With revTPSS, we obtain for pyrite-type zinc disulfide a calculated band gap of 1.55 eV. In the lab, ZnS2 (Pa-3) shows a band gap of 2.7 eV.
With r2SCANh, we obtain for FePS3 [C2/m] a calculated band gap of 1.84 eV.
With HSEsol, we obtain for silver tungstate [No. 34] a calculated band gap of 3.31 eV. When it is measured, the optical gap is 3.22 eV (at an unstated temperature, on a commercial sample).
Calculations on Cs2ZnGe3Se8 [No. 19] (r2SCAN+rVV10 optimized structure) with r2SCAN0 yield a calculated band gap of 3.19 eV. When it is measured, the band gap is 2.31 eV (orthorhombic).
Calculations on sylvanite (AgAuTe4) with hybrid DFT (HSE06) yield a calculated band gap of 0.19 eV. When it is measured, the band gap is 0 eV (metallic, no gap).
With r2SCAN0, we obtain for monazite-type lead chromate (based on the r2SCAN crystal structure) a calculated band gap of 3.74 eV. When it is measured, the band gap is 2.3 eV.
Calculations on CdMoTeO6 [P-421m] (on the r2SCAN+rVV10 structure) with G₀W₀@r2SCAN yield a calculated band gap of 4.98 eV. Experiment gives it a band gap of 3.59 eV (tetragonal).
Calculations on AgAsSe2 [No. 166] with SCAN yield a calculated band gap of 0.08 eV. Experimentally, AgAsSe2 (rocksalt (B1), Fm-3m) has a band gap of 0.9 eV.
Calculations on M'-yttrium tantalate [No. 13] with HSE06+D3 yield a calculated band gap of 5.75 eV. Experiment gives YTaO4 (P2/c) an optical gap of 5.1 eV (at an unstated temperature, from absorption and luminescence, on a powder).
With G₀W₀@r2SCAN, plus r2SCAN's shift by spin-orbit coupling, we obtain for α-gallium nitride (based on the r2SCAN crystal structure) a calculated band gap of 3.50 eV. Measurements on it find a band gap of 3.39 eV (2H, direct).
Calculations on α-molybdenum trioxide [No. 62] with rVV10 yield a calculated band gap of 1.78 eV. Measurements on it find a band gap of 2.9 eV (direct).
With LAK, we obtain for thallium(I) telluride [No. 15] a calculated band gap of 1.16 eV.
Calculations on Ba2V4Te3O18 [No. 15] (based on the r2SCAN crystal structure) with DD-r2SCANH with spin-orbit coupling yield a calculated band gap of 5.15 eV.
Calculations on normal spinel zinc ferrite (using the r2SCAN+U-optimized structure) with PBEsol+DMFT at 600 K, paramagnetic yield a calculated band gap of 4.20 eV. Experiment gives ZnFe2O4 (Fd-3m) a band gap of 1.92 eV (spinel).
Calculations on gadolinium aluminate perovskite [No. 62] with PBE0 yield a calculated band gap of 7.67 eV. In the lab, it shows an optical gap of 7.08 eV (host exciton energy).
With r2SCAN0, we obtain for rubidium hexafluorozirconate [No. 164] a calculated band gap of 10.53 eV.
Calculations on SrHI3O9 [No. 14] (based on the r2SCAN crystal structure) with evGW0 yield a calculated band gap of 5.61 eV.
With BEEF-vdW, we obtain for uraninite (uranium dioxide) a calculated band gap of 0.00 eV. When UO2 (Fm-3m) is measured, the band gap is 2.1 eV.
Calculations on tin thiohypodiphosphate [No. 7] (based on the r2SCAN crystal structure) with an optimally tuned hybrid with spin-orbit coupling yield a calculated band gap of 3.08 eV.
Calculations on Pb7Bi4Se13 [No. 12] with r2SCAN+D3 yield a calculated band gap of 0.81 eV. In experiments on it, the band gap is 0.29 eV (monoclinic).
Calculations on Sr2Bi2O5 [Pnma] (on the r2SCAN structure) with B3LYP yield a calculated band gap of 3.67 eV.
With rVV10, we obtain for α-indium(I) chloride a calculated band gap of 2.04 eV.
With hybrid DFT (HSE06), we obtain for KAg2PS4 [No. 121] (based on the r2SCAN crystal structure) a calculated band gap of 2.28 eV. When it is measured, the band gap is 2.92 eV (powder, optical absorption edge).
Calculations on kyawthuite (bismuth antimonate) with BLYP yield a calculated band gap of 1.97 eV.